We ran PBE+D3(BJ) on TaMo3S6Se2 [No. 44] (uniaxially strained by +2% along [100]) and found that its a is 3.290 Å, its cell length b is 24.20 Å, its cell parameter along the c axis is 5.556 Å, its ρ is 6.151 g cm⁻³, its mean nearest-neighbour (NN) spacing is 2.428 Å and its distance from sulfur to the closest atom in its first coordination shell is 2.392 Å.
We ran DFT-PBEsol on BaWF6 [No. 225] and found that its density of states within about 0.2 eV of the Fermi energy is 1.804 states/eV per atom.
We ran DFT (LDA) on K2NaAlAs2 [Ibam] and found that its calculated band gap E_g is 0.82 eV.
We ran DFT-PBE on CaNi2Ge2 [I4/mmm] and found that its density of states within about 0.2 eV of the Fermi energy is 0.634 states/eV per atom.
When InGaAl2N4 [No. 39] is calculated with DFT (r2SCAN), the E_form is -0.95 eV per atom.
When NbMo2TaS8 [No. 187] is calculated with rVV10 (remark: doubtful: it includes the strain energy of another functional's geometry), the E_form is -1.02 eV per atom.
As measured, unstrained CdTe (F-43m) has a highest zone-centre phonon of 141 cm⁻¹ (Raman scattering). When wurtzite CdTe (+1% biaxial strain in (0001), no Poisson relaxation) is calculated with DFT-PBEsol (remark: without LO-TO splitting), the ω_max(Γ) is 141 cm-1.
When a 2D sheet of GaS is calculated with HSE06@PBE, the E_vac − E_CBM is 3.45 eV.
We ran DFT-PBEsol on ilmenite CdTiO3 [No. 148] and found that its E − E(Imma) is -40.46 meV atom⁻¹.
When Ga6P2As3Sb [No. 8] (under +6.75% shear between [100] and [010]) is calculated with GFN1-xTB (tight binding), the energy relative to the unstrained structure is 8.936 meV atom⁻¹ and the shear stress τ is 1.745 GPa.
In experiments on unstrained Cu3Sn (phase not stated), the band gap is 0 eV (a metal, no gap). When Cu3Sn [P63/mmc] (-3% biaxial strain in the (0001) plane) is calculated with DFT-PBEsol, the calculated band gap E_g is 0.00 eV.
When a 2D sheet of InS (ε_xx = +2.4%, other strain components zero, x ∥ shortest lattice vector) is calculated with hybrid DFT (HSE06), the E_vac − E_CBM is 4.21 eV.
When Mo2Se3Te (alloy, P63/mmc) is measured, the optical gap is 1.42 eV (1 layer, photoluminescence peak). We ran GW (G0W0@PBE) on Mo2Se3Te [P3m1] (+1% biaxial strain in the (0001) plane, other dimensions held) and found that its calculated band gap E_g is 0.98 eV.
When Ca2O [No. 166] is calculated with DFT (LDA), the mean atomic volume is 20.0 A^3/atom.
When KNaO8I2 [No. 166] is calculated with MACE-MPA-0 (machine-learned potential), the E_form is -0.85 eV per atom.
We ran PET-OMat-S (machine-learned potential) on VSnS4 [No. 65] (at 2 gigapascals) and found that its mean atomic volume is 20.5 A^3/atom.
When Ti4Hf4CN7 [Amm2] (at 10 GPa) is calculated with DFT-PBEsol, the density of states within about 0.4 eV of the Fermi energy is 0.318 states/eV per atom.
When Ni4AgAuSn2 [P4/mmm] (-1.5% biaxial strain in the (001) plane) is calculated with DFT-PBE, the mean atomic volume is 14.8 A^3/atom.
When Bi4O3S3 [C2] is calculated with optB88-vdW, the calculated band gap E_g is 0.60 eV.
We ran PW91 on Ga3AlP4 [No. 25] (under +3.38% shear between [100] and [010]) and found that its calculated minimum vertical band gap is 1.617 eV.
We ran DFT-PBEsol on Fe4Co5Ni [No. 123] (uniaxially strained by +3% along [100], zero transverse strain) and found that its density of states within about 0.2 eV of the Fermi energy is 0.899 states/eV per atom, its spin polarisation of the electronic states near the Fermi level is -65.53 %, its largest local magnetic moment (spin contribution) is 2.726 μ_B, its energy relative to the unstrained structure is 7.262 meV atom⁻¹ and its uniaxial tensile stress (negative in compression) is 7.206 GPa.
We ran r2SCAN+rVV10 on Ta2Mo2SeTe7 [Pm] (+0.75% biaxial strain in the (001) plane) and found that its density of states within about 0.4 eV of the Fermi energy is 0.417 states/eV per atom, its energy relative to the unstrained structure is 0.873 meV atom⁻¹ and its average in-plane stress (tensile positive) is 0.889 GPa.
We ran r2SCAN+rVV10 on MoWTe4 [No. 187] and found that its calculated minimum vertical band gap is 0.899 eV.
When FeSe2 (Pnnm) is measured, the volume is 16.58 Å³/atom (diffraction). We ran DFT-PBE on marcasite-type FeSe2 [No. 58] (remark: doubtful) and found that its mean atomic volume is 16.6 A^3/atom.